First-principles data

| compound | space group | case | theory | remark | theoretical band gap [eV] | experiment |
|---|---|---|---|---|---|---|
| TiSe2 | R-3m | +2.4% biaxial strain in the (0001) plane, other dimensions held | HSE06+D3(BJ) | doubtful | 0.3 | unstrained TiSe2 (1T, normal state (1x1x1), P-3m1): band gap = 0.07 eV (300 K, earlier equilibrium experiments) |
| TaNb4VC3 | Cm | - | r²SCAN | - | 0.0 | - |
| ScIrRu2 | P4/mmm | - | HSEsol | - | 0.0 | - |
| CsRbSn2O3 | R-3m | - | DD-PBE0 | - | 2.2 | - |
| C10H18Br2N4S2Sn | P-1 | at 3 GPa | SCAN0 | - | 5.5 | - |
| Sb4Te3 | R-3m | - | PBEsol | - | 0.0 | - |
| SnTi2Se6 | C2/m | - | vdW-DF-cx | - | 0.0 | - |
| C14H12Cl6Si2 | P-1 | +1.5% biaxial strain in the (001) plane, other dimensions held | HSE06+D3 | - | 5.2 | - |
| Ni4Cu5 | I4/mmm | - | PBEsol | - | 0.0 | - |
| pyrochlore La2Zr2O7 | - | -1.2% biaxial strain in the (111) plane | HSE06 | - | 5.6 | - |
| K2MnS2 | Ibam | - | r²SCAN0 | - | 4.0 | - |
| MoPtAgAl | F-43m | - | HSE06 | - | 0.0 | - |
| Bi2SO6 | Cmce | - | N12-SX | - | 2.4 | - |
| Pd3Ag2Sb | Cmmm | - | PBEsol | doubtful: it relaxed to a cell whose proportions differ from the given one's by over 8% | 0.0 | - |
| MnFeZn4 | Immm | +1.12% shear strain between [100] and [001] | HSE06 | - | 0.0 | - |
| C16H4Cl4N4 | P-1 | at 0.5 GPa | HSE06+D3 | - | 2.3 | - |